Simulation summary

compound  space group  case  method  remark  result  experiment
Li₂NbBiO₆  R-3, #148  +2.25% biaxial strain in the (0001) plane  PBE  -  lattice constant a 5.384 Å; cell parameter along the c axis 14.16 Å; mass density 5.768 g/cm^3; average nearest-neighbor distance ⟨d_NN⟩ 2.018 Å; minimum first-shell coordination distance d_min of O 2.002 Å; d_max from O to its first coordination shell 2.147 Å  -
ScZn₂SbO₆  Fm-3m, #225  -  MACE-MPA-0 (machine-learned potential)  without LO-TO splitting  top zone-centre optical mode 877 1/cm  -
WMoS₃Te  P3m1, #156  -3% biaxial strain in the (0001) plane  PBE+D3(BJ)  -  calculated bandgap energy 0.58 eV  -
Hf2PtNiGe2  P-4m2  -  PBE  -  mean atomic volume 18.2 Å³/atom  -
Ti₆PtPd  P4/mmm, #123  -  RPBE  -  density of states within about 0.2 eV of the Fermi energy 1.715 states/eV per atom  -
HgSb₃  Pm-3m, #221  -  LDA  doubtful  mean carrier speed at the Fermi energy 6.604 10⁵ m/s  -
MgAl2S2Se2  R-3m  -  PBE+D3(BJ)  -  hole conductivity effective mass (directional harmonic mean) 0.969 m₀; isotropic shear modulus μ (Hill approximation) 20.78 GPa; E_VRH 52.87 GPa; elastic constant C11 97.45 GPa; elastic constant C12 34.86 GPa  -
Na₅LiS₆  Amm2, #38  -  r2SCAN  -  formation energy from the elements -1.02 eV atom⁻¹  -
zinc-blende GaN  F-43m  -  PBEsol+D3(BJ)  -  mean atomic volume 11.2 Å³/atom  GaN (P63mc): volume 11.52 Å³/atom (diffraction)
Cd₃Zn₃SeTe₅  Cm, #8  -  PBEsol  -  hole conductivity effective mass (directional harmonic mean) 0.131 m₀  -
ordered Si₀.₂₅Ge₁.₇₅Mo  Pm, #6  -  PBEsol  -  formation energy from the elements -0.27 eV atom⁻¹  -
TaRuN₂  P-6, #174  -  PW91  -  density of states within about 0.4 eV of the Fermi energy 0.656 states/eV per atom  -
BiSbTe3  -  sheet, +1.5% uniaxial strain in its plane, at right angles to a shortest lattice vector  TPSS  -  E_vac − E_CBM 4.37 eV  -
ordered AlAs₀.₇₅Sb₀.₂₅  Amm2, #38  -  PBEsol  without LO-TO splitting  top zone-centre optical mode 371 1/cm  -
HfSnO₄  P2₁/c, #14  -  MACE-MPA-0+D3(BJ) (machine-learned potential)  -  total energy with respect to the P-4m2 structure -57.67 meV per atom  -
ordered MoS₀.₂₅Se₁.₇₅  Pm, #6  -2.4% uniaxial strain along [100]  PBE+D3(BJ)  -  mean atomic volume 19.1 Å³/atom  -
cubic spinel Cd₂SnO₄  -  -  PBE  doubtful: it includes the strain energy of another functional's geometry  formation energy from the elements -1.30 eV atom⁻¹  -
SnSi₇C₅Ge₃  Pm, #6  -  PBEsol  -  formation energy from the elements 0.39 eV atom⁻¹  -
ordered ZrSe₁.₅Te₀.₅  Cm, #8  +0.5% biaxial strain in the (100) plane  PBE+D3(BJ)  -  mean atomic volume 25.7 Å³/atom  -
Mg₆S₄TeSe  R3, #146  -  MACE-MPA-0 (machine-learned potential)  -  mean atomic volume 25.5 Å³/atom  -
PtAg  P6₃/mmc, #194  -  LDA  doubtful  density of states within about 0.2 eV of the Fermi energy 0.388 states/eV per atom  -
Pb₂HfSnO₆  C2/m, #12  -  HSE06  -  calculated minimum direct energy gap 3.539 eV  -
Sc5AlN6  C2/m  -0.5% uniaxial strain along [100]  PBE  -  lattice constant a 16.23 Å; length of lattice vector b 3.146 Å; cell parameter along the c axis 5.464 Å; mass density 4.231 g/cm^3; average nearest-neighbor distance ⟨d_NN⟩ 2.198 Å; minimum first-shell coordination distance d_min of N 2.145 Å  -
Fe₂CoNi  Cm, #8  -  r2SCAN  -  density of states within about 0.2 eV of the Fermi energy 0.681 states/eV per atom; mean carrier speed at the Fermi energy 3.566 10⁵ m/s; spin polarisation of the electronic states near the Fermi level -60.55 %; largest single-site spin moment (m_max) 2.930 μB  -
MgZnW₂O₈  P2, #3  -  PBEsol  without LO-TO splitting  top zone-centre optical mode 891 1/cm  -
HfPtS₄  P3m1, #156  on the lattice of HfSnS4  r2SCAN+rVV10  -  CBM effective mass 0.66 m₀  -
AlSb  -  +3% biaxial strain in the (110) plane  mBJ  -  hole conductivity effective mass (directional harmonic mean) 0.203 m₀  unstrained AlSb (zincblende, F-43m): hole mass 0.4 m_e (300 K)
Gd₂Y₆Rh₅B₁₂  C2/m, #12  -  PBE+U  -  magnetization M 0.58 μB/atom  -
K₂AuF₅  Cmcm, #63  -  SevenNet-l3i5+D3(BJ) (machine-learned potential)  without LO-TO splitting  top zone-centre optical mode 548 1/cm  -
YMoPt₂  Amm2, #38  -  SevenNet-0 (machine-learned potential)  doubtful: it relaxed to a cell whose proportions differ from the given one's by over 8%  isotropic shear modulus μ (Hill approximation) 41.87 GPa; E_VRH 115.7 GPa; Voigt-Reuss-Hill Poisson ratio ν_VRH 0.381; polycrystalline P-wave velocity 4.137 km/s; v_t (polycrystal) 1.813 km/s; Debye temperature from elastic constants 229.5 K  -
full-Heusler Co₂MnGa  -  -  AM05  -  calculated bandgap energy 0.00 eV  band gap 0 eV (a metal, no gap)
Hf₃Ni₂Si₃  Cmcm, #63  +1% biaxial strain in the (001) plane  MACE-MPA-0 (machine-learned potential)  -  mean atomic volume 15.5 Å³/atom  unstrained Hf3Ni2Si3 (Cmcm): volume 15.35 Å³/atom (diffraction)